Q: What does GGA-PBEsol give for monoclinic YTaO₄ (yttrium tantalate) (#4) (+1.6% biaxial strain in the (001) plane)?
A: The volume is 12 Å³ per atom.
In the lab, unstrained YTaO4 (P2/c) shows a volume of 12.22 Å³/atom (diffraction).

Q: What does WC give for In2Ga2As3Sb (R3m)?
A: The volume is 28 Å³ per atom.

Task: estimate the EAM (force field) result for tetragonal Ta₃W₂Pt₅ (#123) (-0.75% biaxial strain in the (001) plane) (remark: doubtful: it relaxed to a cell whose proportions differ from the given one's by over 8%).
Answer: volume 16 Å³ per atom

Q: What does GGA-PBEsol give for CsRbPtI6 (F-43m) (-0.8% biaxial strain in the (111) plane)?
A: The volume is 39 Å³ per atom.

Task: estimate the GGA-PBE result for monoclinic HfWO₅ (#6).
Answer: volume 14 Å³ per atom

Task: estimate the r²SCAN result for trigonal ordered Si₁.₅Sn₀.₅C (#156) (-1.2% biaxial strain in the (0001) plane).
Answer: volume 15 Å³ per atom

Task: estimate the r²SCAN result for tetragonal TiAgAl₂ (#123) (at 6 GPa).
Answer: volume 15 Å³ per atom

Task: estimate the MACE-MPA-0 (machine-learned potential) result for tetragonal SrGa₂TiO₆ (#123).
Answer: volume 11 Å³ per atom

Q: What does rev-vdW-DF2 give for tetragonal MgPbO₂ (#129)?
A: The volume is 18 Å³ per atom.

Task: estimate the PET-MAD-S 1.6 (machine-learned potential) result for Rb2PbCdCl6 (P4/mmm).
Answer: volume 32 Å³ per atom

Q: What does WC give for rock-salt titanium nitride (#225)?
A: The volume is 9 Å³ per atom.
Measurements on TiN (Fm-3m) find a volume of 9.49 Å³/atom (diffraction).

Q: What does SevenNet-l3i5 (machine-learned potential) give for orthorhombic HfSi₃O₈ (#21)?
A: The volume is 10 Å³ per atom.